Computed values

When Heusler Co2TiAl in Fm-3m is calculated with optB88-vdW, the average volume per atom is 12.3 Å³/atom. When K2FeGe3Se8 in P21 is calculated with r²SCAN, the average volume per atom is 29.6 Å³/atom. In the lab, it shows a volume of 28.22 Å³/atom (153 K, diffraction). We ran optB86b-vdW on stannite copper cadmium tin selenide and found that its average volume per atom is 24.8 Å³/atom. In the lab, it shows a volume of 24.26 Å³/atom (diffraction). We ran MS2 on TaFe<sub>2</sub> in P6<sub>3</sub>/mmc and found that its average volume per atom is 12.8 Å³/atom. We ran LDA on BaV<sub>6</sub>O<sub>11</sub> in P6<sub>3</sub>/mmc and found that its average volume per atom is 10.0 Å³/atom. When cesium silver bismuth chloride double perovskite is calculated with RPBE, the average volume per atom is 35.8 Å³/atom. When Cs2AgBiCl6 (Fm-3m) is measured, the volume is 31.43 Å³/atom (293 K, diffraction). We ran OFR2 on chiolite (Na<sub>5</sub>Al<sub>3</sub>F<sub>14</sub>) and found that its average volume per atom is 11.4 Å³/atom. In the lab, Na5Al3F14 (P4/mnc) shows a volume of 11.63 Å³/atom (diffraction). We ran HSE06+D3 on marcasite-type ruthenium diarsenide and found that its average volume per atom is 15.9 Å³/atom. In experiments on it, the volume is 16.61 Å³/atom (diffraction). We ran BEEF-vdW on zinc-blende BP in F-43m and found that its average volume per atom is 11.8 Å³/atom. Measurements on BP (F-43m) find a volume of 11.77 Å³/atom (diffraction). We ran RPBE on LiMgVO<sub>4</sub> in Cmcm and found that its average volume per atom is 11.5 Å³/atom. In the lab, LiMgVO4 (Cmcm) shows a volume of 10.80 Å³/atom (293 K, diffraction). We ran r²SCAN on RbPb<sub>2</sub>Br<sub>5</sub> in I4/mcm and found that its average volume per atom is 33.4 Å³/atom. As measured, it has a volume of 32.05 Å³/atom (diffraction). When double perovskite strontium yttrium niobate is calculated with GGA-PBE, the average volume per atom is 14.3 Å³/atom. When Sr2YNbO6 (P21/c) is measured, the volume is 14.05 Å³/atom (293 K, diffraction). When MoSi2-type Hf<sub>2</sub>Cu in I4/mmm is calculated with optB88-vdW, the average volume per atom is 18.6 Å³/atom. Experiment gives Hf2Cu (I4/mmm) a volume of 18.64 Å³/atom (diffraction). We ran AM05 on monoclinic lithium metaborate and found that its average volume per atom is 9.8 Å³/atom. In experiments on LiBO2 (P21/c), the volume is 9.26 Å³/atom (diffraction). We ran AM05 on goslarite (ZnSO<sub>4</sub>·7H<sub>2</sub>O) and found that its average volume per atom is 9.0 Å³/atom. When tetragonal dimanganese antimonide in P4/nmm is calculated with vdW-DF2, the average volume per atom is 18.5 Å³/atom. Experiment gives it a volume of 18.17 Å³/atom (diffraction). We ran GGA-PBEsol on Li<sub>2</sub>Mo<sub>2</sub>O<sub>5</sub>(SeO<sub>3</sub>)<sub>2</sub> in Pmn2<sub>1</sub> and found that its average volume per atom is 13.0 Å³/atom. We ran r²SCAN0 on Cd<sub>2</sub>Re<sub>2</sub>O<sub>7</sub> in Fd-3m and found that its average volume per atom is 11.9 Å³/atom. Measurements on Cd2Re2O7 (Fd-3m) find a volume of 12.13 Å³/atom (diffraction). When rock-salt lutetium nitride is calculated with PBE+D3, the average volume per atom is 13.2 Å³/atom. Experimentally, it has a volume of 13.53 Å³/atom (diffraction). When monoclinic GeP in C2/m is calculated with GGA-PBEsol, the average volume per atom is 19.6 Å³/atom. When it is measured, the volume is 20.75 Å³/atom (90 K, diffraction). We ran PBE+D3 on Bi<sub>4</sub>O<sub>3</sub>(BO<sub>3</sub>)<sub>2</sub> in P2<sub>1</sub>/c and found that its average volume per atom is 13.7 Å³/atom. Measurements on it find a volume of 13.55 Å³/atom (diffraction). We ran HSEsol on tetraberyllium boride in P4/nmm and found that its average volume per atom is 7.8 Å³/atom. In the lab, it shows a volume of 8.00 Å³/atom (diffraction). When gamma-CsPbI3 in Pnma is calculated with rVV10 (remark: it relaxed far from the starting structure), the average volume per atom is 47.2 Å³/atom. When CsPbI3 (Pnma) is measured, the volume is 44.39 Å³/atom (293 K, diffraction). When FeB-type lanthanum monosilicide in Pnma is calculated with BEEF-vdW, the average volume per atom is 25.6 Å³/atom. Measurements on it find a volume of 25.16 Å³/atom (diffraction).